Sn2H2Cl4 [P21/c], -1% biaxial strain in the (001) plane | vdW-DF3-opt1 | calculated minimum direct band gap 3.144 eV
CuSc2AlO5 [P3m1] | rev-vdW-DF2 | volume per atom 11.7 Å³/atom
C4H20Cl6Ir2O6 [P-1], -1.5% uniaxial strain along [100] | r²SCAN+rVV10+SOC (remark: doubtful) | electron effective mass m* 3.96 m_e
Ge5STe4 [Imm2] | LDA (remark: doubtful: it includes the strain energy of another functional's geometry) | E_f -0.15 eV atom⁻¹
K5AgO2Se [P4/mmm] | HSE06 | elastic stiffness constant C13 16.07 GPa | elastic stiffness constant C33 57.69 GPa | elastic stiffness constant C44 7.80 GPa | Poisson's ratio (Voigt–Reuss–Hill average) 0.302 | aggregate compressional wave velocity VP 3.907 km s⁻¹ | transverse acoustic velocity vT in polycrystalline form 2.082 km s⁻¹
I2Br [C2], +0.5% uniaxial strain along [100] | r²SCAN+D3(BJ) | volume per atom 40.6 Å³/atom
Rb2LiNF6 [Fm-3m] | rVV10 | E_f -1.78 eV atom⁻¹
SrPdAl2 [P21/m] | HSE06 | N(E) within ~0.4 eV of EF 0.390 states/eV per atom
Zr2WTi2C5 [R-3m], at 16 GPa | r2SCAN | volume per atom 10.7 Å³/atom
Hf2ZrSeTe5 [P3m1] | r²SCAN+D3(BJ) | E_f -1.10 eV atom⁻¹
SiSn [F-43m] | PBEsol | electron effective mass m* 0.13 m_e
wurtzite-derived Mg2PN3, -0.75% uniaxial strain along [001] | MACE-MPA-0 (machine-learned potential) | volume per atom 11.0 Å³/atom [measured: unstrained Mg2PN3 (Cmc21): volume = 10.87 Å³/atom (diffraction)]
Co4Pd3Ni3 [P3m1], +2% uniaxial strain along [11-20] | HISS | calculated Eg 0.00 eV
KSrAs [P4/nmm], on the lattice of KSrSb | AM05 | electron effective mass m* 0.18 m_e
PbCd4Se2Te3 [I-4m2] | r2SCAN | reciprocal of the direction-averaged inverse hole effective mass 1.011 m_e
CsCuF4 [P4/mmm] | r2SCAN | volume per atom 15.7 Å³/atom
InGaSb2 [P3m1] | HSE06 | volume per atom 31.9 Å³/atom
RuZn7 [Fm-3m], -2% uniaxial strain along [001] | PET-MAD-S 1.6 (machine-learned potential) | E_strain 1.108 meV atom⁻¹ | tension-positive uniaxial stress -1.305 GPa
C5H4Br2OS2 [C2/c] | r²SCAN+D3(BJ) | volume per atom 14.8 Å³/atom [measured: volume = 15.00 Å³/atom (100 K, diffraction)]
Cu2Bi [P63/mmc] | PET-OMAD-S (machine-learned potential) | E_f 0.33 eV atom⁻¹
C9H8BrNO [P-1] | r²SCAN+D3(BJ) | a 7.409 Å | b 7.451 Å | unit cell dimension c 9.148 Å | ρ_calc 1.870 g/cm^3 | average distance from each atom to its closest neighbor 1.182 Å | distance from carbon to the closest atom in its first coordination shell 1.080 Å [measured: a = 7.471, b = 7.526, c = 9.411 Å (298 K, X-ray diffraction, on the paper's own axes)]
Pt2Ge3Se5 [R-3m], at 6 GPa | PBEsol (remark: doubtful) | N(E) within ~0.2 eV of EF 0.400 states/eV per atom
MnPt3O8 [R-3m] | BEEF-vdW | highest spin moment of any atom 2.912 μ_B | median optical transition energy 4.055 eV
Ru2CoNiAl4 [P4mm] | r2SCAN | N(E) within ~0.2 eV of EF 0.477 states/eV per atom | shear modulus (VRH average) 119.0 GPa | E_Hill 298.0 GPa | elastic stiffness constant C11 324.3 GPa | elastic stiffness constant C12 136.1 GPa | elastic stiffness constant C13 132.9 GPa